| compound | symmetry | functional | remark | result | experimental value |
|---|---|---|---|---|---|
| Co2As (dicobalt arsenide) | Amm2, no. 38 | r2SCAN | - | maximum local moment m_max 1.62 μB; magnetic polarization J 0.00 T; absolute DOS spin polarization at EF 0.0 %; ferromagnetic stabilization energy relative to the lowest competing magnetic order -16 meV per magnetic atom | - |
| CsTl2Cl6 | F-43m | r2SCAN | - | maximum local moment m_max 0.14 μB; magnetic polarization J 0.04 T; absolute DOS spin polarization at EF 97 %; ferromagnetic stabilization energy relative to the lowest competing magnetic order 10 meV per magnetic atom | - |
| Sc2Pt | I4/mcm, no. 140 | r2SCAN | - | maximum local moment m_max 0.22 μB; magnetic polarization J 0.15 T; absolute DOS spin polarization at EF 18 %; ferromagnetic stabilization energy relative to the lowest competing magnetic order 10 meV per magnetic atom | - |
| NiMnS2 | P-3m1, no. 164 | r2SCAN | - | maximum local moment m_max 4.16 μB; magnetic polarization J 0.57 T; ferromagnetic stabilization energy relative to the lowest competing magnetic order 115 meV per magnetic atom | - |
| MgV8O9 | P-1, no. 2 | r2SCAN | - | maximum local moment m_max 2.10 μB; magnetic polarization J 0.00 T; ferromagnetic stabilization energy relative to the lowest competing magnetic order -416.9 meV per magnetic atom | - |
| Cs4Pu3O12 | Immm, no. 71 | r2SCAN | - | maximum local moment m_max 1.75 μB; magnetic polarization J 0.00 T; ferromagnetic stabilization energy relative to the lowest competing magnetic order -25 meV per magnetic atom | - |
| Ni3TeO6 (trinickel tellurate) | R3, no. 146 | r²SCAN+rVV10 | - | maximum local moment m_max 1.64 μB; magnetic polarization J 0.23 T; ferromagnetic stabilization energy relative to the lowest competing magnetic order -17 meV per magnetic atom | ordered moment 2.03 μB (for Ni, neutron powder diffraction) |
| FeCoTlAs2 | P4/nmm, no. 129 | r2SCAN | - | maximum local moment m_max 2.81 μB; magnetic polarization J 0.00 T; absolute DOS spin polarization at EF 0.0 %; ferromagnetic stabilization energy relative to the lowest competing magnetic order -119.5 meV per magnetic atom | - |
| NiF2 (nickelous fluoride) | R-3m, no. 166 | PBE | - | maximum local moment m_max 1.65 μB; magnetic polarization J 0.56 T; ferromagnetic stabilization energy relative to the lowest competing magnetic order 0.0 meV per magnetic atom | NiF2 (tetragonal, P42/mnm): ordered moment 2 μB (for Ni, 23 K) |
| Cu4ScO8 | I-4, no. 82 | r2SCAN | - | maximum local moment m_max 0.12 μB; magnetic polarization J 0.08 T; absolute DOS spin polarization at EF 100 %; ferromagnetic stabilization energy relative to the lowest competing magnetic order 8 meV per magnetic atom | - |
| Mo(OH)3·H2O | Pc, no. 7 | r²SCAN+U+rVV10 | - | maximum local moment m_max 1.77 μB; magnetic polarization J 0.00 T; ferromagnetic stabilization energy relative to the lowest competing magnetic order -6 meV per magnetic atom | - |
| FeNiP | P-62m, no. 189 | r2SCAN | - | maximum local moment m_max 1.52 μB; magnetic polarization J 0.00 T; absolute DOS spin polarization at EF 0.0 %; ferromagnetic stabilization energy relative to the lowest competing magnetic order -20 meV per magnetic atom | - |
| CeMg2Si2 | P4/mmm, no. 123 | r2SCAN | - | maximum local moment m_max 0.92 μB; magnetic polarization J 0.00 T; absolute DOS spin polarization at EF 0.0 % | - |
| CrSbO3 | Pnma, no. 62 | r2SCAN | - | maximum local moment m_max 2.41 μB; magnetic polarization J 0.00 T; ferromagnetic stabilization energy relative to the lowest competing magnetic order -10 meV per magnetic atom | - |
| RaMn(CO3)F2 | P63/m | r2SCAN | - | maximum local moment m_max 4.11 μB; magnetic polarization J 0.00 T; ferromagnetic stabilization energy relative to the lowest competing magnetic order -9 meV per magnetic atom | - |
| MnPd3N | Pm-3m, no. 221 | PBE | - | maximum local moment m_max 4.36 μB; magnetic polarization J 0.00 T; absolute DOS spin polarization at EF 0.0 %; ferromagnetic stabilization energy relative to the lowest competing magnetic order -5 meV per magnetic atom | - |
| CsOsCl6 | F-43m, no. 216 | r²SCAN+rVV10 | - | maximum local moment m_max 1.64 μB; magnetic polarization J 0.00 T; ferromagnetic stabilization energy relative to the lowest competing magnetic order -13 meV per magnetic atom | - |
| FeVSiO5 | C2/c, no. 15 | PBE+U | - | maximum local moment m_max 3.90 μB; magnetic polarization J 0.38 T; ferromagnetic stabilization energy relative to the lowest competing magnetic order -139 meV per magnetic atom | - |
| CeZr2Si2C | P4/mmm | PBE | - | maximum local moment m_max 0.67 μB; magnetic polarization J 0.00 T; absolute DOS spin polarization at EF 0.0 %; ferromagnetic stabilization energy relative to the lowest competing magnetic order -8 meV per magnetic atom | - |
| LiMn6Ga2Sn4 | P6/mmm, no. 191 | r2SCAN | - | maximum local moment m_max 3.57 μB; magnetic polarization J 0.00 T; absolute DOS spin polarization at EF 0.0 %; ferromagnetic stabilization energy relative to the lowest competing magnetic order -43 meV per magnetic atom | - |
| MnCo2Pt | I4/mmm, no. 139 | r2SCAN | - | maximum local moment m_max 3.78 μB; magnetic polarization J 1.81 T; absolute DOS spin polarization at EF 57 %; ferromagnetic stabilization energy relative to the lowest competing magnetic order 13 meV per magnetic atom | - |
| SrMn3O4 | R-3m, no. 166 | r²SCAN+U | the magnetic order is undecided | maximum local moment m_max 4.30 μB; magnetic polarization J 0.00 T; ferromagnetic stabilization energy relative to the lowest competing magnetic order -50 meV per magnetic atom | - |
| USbN | P4/nmm, no. 129 | r2SCAN | the magnetic order is undecided | maximum local moment m_max 1.60 μB; magnetic polarization J 0.00 T; absolute DOS spin polarization at EF 0.0 %; ferromagnetic stabilization energy relative to the lowest competing magnetic order -2 meV per magnetic atom | - |
| Ni2O(OH)3 | C2/m, no. 12 | r2SCAN | - | maximum local moment m_max 1.65 μB; magnetic polarization J 0.00 T; ferromagnetic stabilization energy relative to the lowest competing magnetic order -2 meV per magnetic atom | - |
| Eu2OsH6 | Fm-3m, no. 225 | r2SCAN | - | maximum local moment m_max 6.77 μB; magnetic polarization J 1.55 T; ferromagnetic stabilization energy relative to the lowest competing magnetic order 15 meV per magnetic atom | - |
| Mo3Fe2GeN | Fd-3m | LDA | - | maximum local moment m_max 1.50 μB; magnetic polarization J 0.00 T; absolute DOS spin polarization at EF 0.0 %; ferromagnetic stabilization energy relative to the lowest competing magnetic order -28 meV per magnetic atom | - |
| Fe5Sc3O12 | P1 | PBE | - | maximum local moment m_max 3.67 μB; magnetic polarization J 0.80 T; ferromagnetic stabilization energy relative to the lowest competing magnetic order -256 meV per magnetic atom | - |
| CrHfTaO6 | Fdd2, no. 43 | PBE | - | maximum local moment m_max 2.38 μB; magnetic polarization J 0.00 T; ferromagnetic stabilization energy relative to the lowest competing magnetic order -6 meV per magnetic atom | - |
| MnIrF6 | P-1, no. 2 | r²SCAN+U | - | maximum local moment m_max 4.14 μB; magnetic polarization J 0.00 T; ferromagnetic stabilization energy relative to the lowest competing magnetic order -4 meV per magnetic atom | - |
| Li2VO(PO4) | C2/c | r²SCAN+U | - | maximum local moment m_max 1.52 μB; magnetic polarization J 0.00 T; ferromagnetic stabilization energy relative to the lowest competing magnetic order -1 meV per magnetic atom | - |
| MnInGaO4 | R3m | r²SCAN+U+rVV10 | - | maximum local moment m_max 4.00 μB; magnetic polarization J 0.00 T; ferromagnetic stabilization energy relative to the lowest competing magnetic order -98 meV per magnetic atom | - |
| U2ZrB2N3 | Cmmm, no. 65 | r2SCAN | - | maximum local moment m_max 1.19 μB; magnetic polarization J 0.00 T; absolute DOS spin polarization at EF 0.0 %; ferromagnetic stabilization energy relative to the lowest competing magnetic order -30 meV per magnetic atom | - |